Computed values

Crystal  Symmetry  System  Functional  Remark  Result  experimental value
CuVI2F  P2/m, no. 10  -  LAK  -  computed electronic band gap 0.4 eV  -
Al2Ga4P5As  Pmm2, no. 25  -  DFT (PBEsol)  -  a 3.879 angstrom; b-axis lattice constant 3.880 angstrom; lattice parameter c 16.44 angstrom; mass per unit volume 3.775 g/cm3; average nearest-neighbor distance ⟨d_NN⟩ 2.370 angstrom  -
pyrite-type TiO2  Pa-3  at 3 GPa  LAK  -  V/N 10 Å³ per atom  TiO2 (P42/mnm) at ambient pressure: volume 10.41 Å³/atom (diffraction)
Pd2Ni2SiGe3  Pm  +3% uniaxial strain along [100]  r2SCAN meta-GGA  doubtful  strain energy E_s 5.631 meV/atom  -
CuPt-ordered Ga0.5Al0.5As  -  +1.5% strain applied along the [0001] axis  DFT (PBE)  -  V/N 24 Å³ per atom  -
HgCs2Te  Fm-3m, no. 225  -  DFT (PBEsol)  -  Hill shear modulus 6.90 GPa; VRH Young's modulus 17.75 GPa; elastic stiffness coefficient c11 18.34 GPa; elastic stiffness coefficient c12 11.55 GPa; elastic stiffness coefficient c44 11.06 GPa  -
Pt2NCl  P-4m2, no. 115  -  DFT (PBEsol)  -  V/N 15 Å³ per atom  -
LaLiCs2F6  Fm-3m, no. 225  -  DFT-LDA  -  computed electronic band gap 6.9 eV  -
GaScP2O8  P-4, no. 81  (001) plane strained biaxially by -1%  DFT (PBEsol)  doubtful  directionally averaged hole effective mass (harmonic mean) 5.946 m0  -
Ta3VP4  Pmm2, no. 25  -  DFT-LDA  -  mean density of states in a window of roughly ±0.2 eV centred on E_F 0.200 states/eV per atom  -
Ta2Nb3C2N3  Amm2  -  DFT (PBE)  -  ΔE_f -0.8 eV atom⁻¹  -
ordered In0.25Sc0.75N  Pmm2, no. 25  (001) plane strained biaxially by +1%  r2SCAN meta-GGA  -  strain energy E_s 1.835 meV/atom; avg. in-plane stress (+ = tension) 2.110 GPa  -
ordered TiSi0.75Ge0.25  C2/m, no. 12  -  DFT (PBEsol)  -  mean density of states in a window of roughly ±0.4 eV centred on E_F 0.639 states/eV per atom  -
Bi3Ca  Pm-3m, no. 221  -  PW91  doubtful  mean density of states in a window of roughly ±0.2 eV centred on E_F 0.463 states/eV per atom; Fermi velocity averaged over the Fermi surface 9.554 10⁵ m/s  -
ZrSnS2Te2  -  two-dimensional crystal  WC  doubtful  E_vac − E_F 5.0 eV  -
EuSrAsI  R3m  -  HSEsol  -  computed electronic band gap 1.0 eV  -